Simulation summary

We ran hybrid DFT (HSE06) on SbSiTe3 (space group R-3) and found that its computed electronic band gap is 0.92 eV. Measurements on it find a band gap of 0.6 eV (powder, optical absorption edge).
When the (201) surface of CaTa2O6 (space group Pnma) (against: InP) is calculated with DFT (r2SCAN), the ionization energy (IE) calculated with a semilocal XC functional is 6.80 eV and the electron affinity at the semilocal level is 2.74 eV.
We ran HSE06 with spin-orbit coupling on Bi3SbS6 (space group P21/m) and found that its computed electronic band gap is 1.20 eV.
When a dilute Zr solute in Ta2Nb5Co6 (space group R-3m) is calculated with DFT (r2SCAN), the solution energy of Zr is -0.02 eV, the dissolution energy of zirconium at saturation is 0.38 eV and the ΔV_rel(Zr) is 3.0 Å³.
When BaIrO5 (space group P-1) is calculated with DFT (r2SCAN), the average volume per atom is 13.8 A^3/atom.
We ran r2SCAN+rVV10 on a neutral vacancy on the tellurium sublattice in Sn2As2Te5 (space group P-3m1) (tellurium-rich environment) and found that its defect formation energy is 1.24 eV.
We ran hybrid DFT (HSE06) on HgInSbTe (space group R3m) and found that its computed electronic band gap is 0.20 eV.
When the (11-20) surface of Hf3Fe8Ga (space group R3m) (slab: large) is calculated with DFT (r2SCAN), the F adsorption energy (r2SCAN) is -2.407 eV.
When BiSb3Se6 (space group R3m) (elements: metals) is calculated with DFT (r2SCAN), the lowest energy change on exchanging the positions of two dissimilar atoms is -0.13 eV.
When Ca2CdSbP (space group Cmc21) is calculated with DFT (r2SCAN), the density ρ is 4.35 g/cm3, the energy above the lowest-energy combination of other phases is 19 meV atom⁻¹ and the crystal binding energy relative to isolated atoms is 3.24 eV atom⁻¹.
When Ta2Cu(211) surface (space group I4/mcm) is calculated with the study of adsorption in HSE06 (starting from r2SCAN's structures), the HSE06 adsorption energy of O is -2.741 eV.
We ran DFT (r2SCAN) on LiZn2GaS4(001) surface (space group I-42m) and found that its γ_surf is 0.74 J m⁻².
When lithium carbide (Li2C2) (space group Immm) is calculated with hybrid DFT (HSE06), the computed lowest direct bandgap is 4.73 eV.
We ran hybrid DFT (HSE06) on TbTiO3Br (space group C2/m) (remark: 4f levels left out) and found that its computed lowest direct bandgap is 4.40 eV and its computed band gap in the presence of spin-orbit coupling is 4.29 eV.
When the (11-20) surface of Bi3SbSe6 (space group R3m) is calculated with r2SCAN+rVV10, the γ_surf is 0.56 J m⁻².
We ran DFT (r2SCAN) on NbW2B4(017) surface (space group Immm) and found that its γ_surf is 2.71 J m⁻².